As measured, Mo (Im-3m) has a volume of 15.57 Å³/atom (diffraction). With DFT-r2SCAN, we obtain for Mo a cell volume per atom of 15.7 A^3/atom.
Calculations on the (010) surface of AgAl3 in Pmmn (4.0 Å film) with DFT-PBEsol (remark: doubtful) yield a density of states within about 0.2 eV of the Fermi energy of 0.563 states/eV per atom.
Calculations on Ru$_{3}$VNb$_{4}$ in Cmmm, orthorhombic with DFT-r2SCAN yield a mean interatomic distance between niobium and its 8 nearest neighbouring atoms of 2.731 Å.
Calculations on AlCoLa$_{2}$O$_{6}$(11$\bar{2}$0) surface in R$\bar{3}$, rhombohedral (8.0 Å slab) with DFT-HSE06 yield a surface energy σ of 1.41 J m-2.
With SG4, we obtain for a (110) thin film of BiGaPt$_{2}$Hf$_{2}$ (≈9 Å thick, Bi → As substitution at the outermost Bi sites) a vacuum work function of 4.02 eV.
Calculations on ordered Ga$_{0.5}$Al$_{0.25}$In$_{0.25}$As$_{0.75}$Sb$_{0.25}$ in Cm, monoclinic with DFT-r2SCAN yield a cell volume per atom of 25.7 A^3/atom.
Calculations on Ga$_{3}$Ag$_{3}$Ca(010) surface in P2$_{1}$/m, monoclinic (10.9 Å slab) with DFT-HSE06 yield a vacuum work function of 3.83 eV.
Calculations on the (010) surface of InAl3Sb4 in Cm (11.1 Å film) with DFT-HSE06 yield a surface energy σ of 0.56 J m-2.
With DFT-HSE06, we obtain for ordered Sr$_{0.5}$Ca$_{0.5}$Pt$_{3}$Ga$_{2}$ in P6/mmm, hexagonal a Θ$_{D}$ (elastic) of 313.4 K.
With r²SCAN+D3(BJ), we obtain for TiClI2 in Cmcm a maximum local spin moment of 0.872 μ_B.
With DFT-r2SCAN, we obtain for AlTa$_{2}$O$_{6}$(001) surface in P4$_{2}$/mnm, tetragonal (17.9 Å slab) a ⟨d$_{NN}$⟩ of 1.876 Å, a distance between the top and bottom atomic planes of the slab of 16.90 Å and a shortest interatomic distance of 1.769 Å.
Calculations on a neutral tin interstitial (Sn$_{i}$) in ordered Sn$_{0.4}$Si$_{0.2}$Ge$_{0.4}$ in P1, triclinic (supercell size: 30 atoms, reference: pure elements) with DFT-PBEsol yield a formation energy E$_{f}$ of 2.27 eV.
Calculations on AlIn$_{5}$P$_{6}$ in C2, monoclinic with DFT-r2SCAN yield a unit-cell edge length a of 13.03 Å, a lattice parameter b of 5.832 Å and a cell parameter along the c axis of 8.245 Å.
Calculations on a neutral Se vacancy in CuHg2GaSe4 in I-42m (32-atom cell) with HSEsol yield a computed max. energy gap near E$_{F}$ of 1.024 eV and a computed gap between the highest occupied and lowest unoccupied levels of 1.024 eV.
Calculations on Ga$_{2}$In$_{2}$BAs$_{5}$(010) surface in Cm, monoclinic (5.9 Å slab) with DFT-r2SCAN yield a computed lowest direct bandgap of 0.626 eV.
Calculations on neutral antisite magnesium on the rhodium sublattice (Mg$_{Rh}$) in AuRhMg$_{2}$ in P4/mmm, tetragonal (32 atoms/cell) with r²SCAN+SOC yield a density of states within about 0.4 eV of the Fermi energy of 0.294 states/eV per atom.